tetragonal NiFe (P4mm, tetragonal), -0.5% equibiaxial strain in (001) | DFT-PBEsol | computed E$_{g}$ 0.00 eV
trigonal Zr$_{3}$V$_{2}$S$_{2}$Se$_{8}$ (P3m1, trigonal) | vdW-DF-cx | computed E$_{g}$ 0.00 eV
rhombohedral K$_{4}$ZnPAs (R3m, rhombohedral) | revTPSS | computed E$_{g}$ 1.04 eV
Ga4AsP3 (Amm2) | DFT-PBE | computed E$_{g}$ 1.10 eV; vs measured: GaP0.75As0.25 (alloy, F-43m): band gap = 2.12 eV (300 K, indirect, single-crystal epitaxial film, optical measurement)
trigonal Ga$_{3}$AlP$_{2}$N$_{2}$ (P3m1, trigonal) | PW91 | computed E$_{g}$ 0.00 eV
orthorhombic PtIrSi$_{2}$ (Pmn2$_{1}$, orthorhombic), +2% biaxial strain parallel to (001), zero out-of-plane strain | DFT-r2SCAN | computed E$_{g}$ 0.00 eV
InGaSTe (Pm), +0.8% biaxial strain in the (001) plane | DFT-r2SCAN | computed E$_{g}$ 1.24 eV
tetragonal TlGaS$_{2}$ (I4/mcm, tetragonal), same cell size and shape as TlGaSe$_{2}$ | HSE06@PBE | computed E$_{g}$ 1.48 eV; vs measured: unstrained TlGaS2 (monoclinic layered, C2/c): band gap = 2.55 eV (10 K)
tetragonal LaMnAu$_{2}$ (P4/mmm, tetragonal), +2% biaxial strain parallel to (001), zero out-of-plane strain | DFT-PBE | computed E$_{g}$ 0.00 eV
trigonal InGaN$_{2}$ (P3m1, trigonal), uniaxially strained by +1.2% along [0001] | HSE06@PBE | computed E$_{g}$ 1.26 eV; vs measured: In0.5Ga0.5N (alloy, wurtzite, P63mc): band gap = 1.75 eV (film, 295 K, optical absorption)
tetragonal CsRbClI (P4mm, tetragonal) | PBE0@PBE | computed E$_{g}$ 5.92 eV
half-Heusler YNiBi, +3% biaxial strain parallel to (001), zero out-of-plane strain | DFT-HSE06 | computed E$_{g}$ 0.18 eV
HfNiSi (F-43m) | GW (G0W0@PBEsol) | computed E$_{g}$ 1.24 eV
Hf2ZrSiO8 (Amm2) | DFT-r2SCAN | computed E$_{g}$ 4.06 eV
Rb2LaLuS4 (C2/m) | DFT-PBE | computed E$_{g}$ 2.45 eV
hexagonal InBP$_{2}$ (P$\bar{6}$m2, hexagonal) | DFT (LDA) | computed E$_{g}$ 0.00 eV
tetragonal Ba$_{2}$SbVO$_{6}$ (P4/mmm, tetragonal), (001)-layered antiferromagnetic order | DFT-PBE | computed E$_{g}$ 0.00 eV
trigonal InAlN$_{2}$ (P3m1, trigonal), +4.5% biaxial strain parallel to (0001), zero out-of-plane strain | PBEsol+D3(BJ) | computed E$_{g}$ 0.69 eV; vs measured: Al0.5In0.5N (alloy, wurtzite, P63mc): optical gap = 2.56 eV (film, sputtered on sapphire, degenerate n-type 10^20-10^21 cm-3, Burstein-Moss shifted)
Ga2AlN3 (Cm), -4.5% biaxial strain in the (100) plane | PBEsol+D3 | computed E$_{g}$ 2.50 eV; vs measured: Ga2AlN3 (alloy, P63mc): band gap = 4.09 eV (film, photoluminescence peak)
PbSnSSe (Pm), -3% biaxial strain in the (001) plane | GW (G0W0@PBE) | computed E$_{g}$ 0.28 eV
Au1 Cr1 S2 (R-3m, #166) | DFT-r2SCAN | computed E$_{g}$ 0.99 eV
GeTe, free-standing 2D crystal | HSE06@PBE | computed E$_{g}$ 0.90 eV
tetragonal YScN$_{2}$ (P4/mmm, tetragonal) | DFT-r2SCAN | computed E$_{g}$ 0.43 eV
orthorhombic In$_{3}$GaP$_{4}$ (Amm2, orthorhombic), under +2.25% shear between [100] and [010] | DFT-PBE | computed E$_{g}$ 0.58 eV; vs measured: In0.75Ga0.25P (P63mc): band gap = 1.6 eV (nanostructure, 10 K, photoluminescence assigned to band-to-band emission)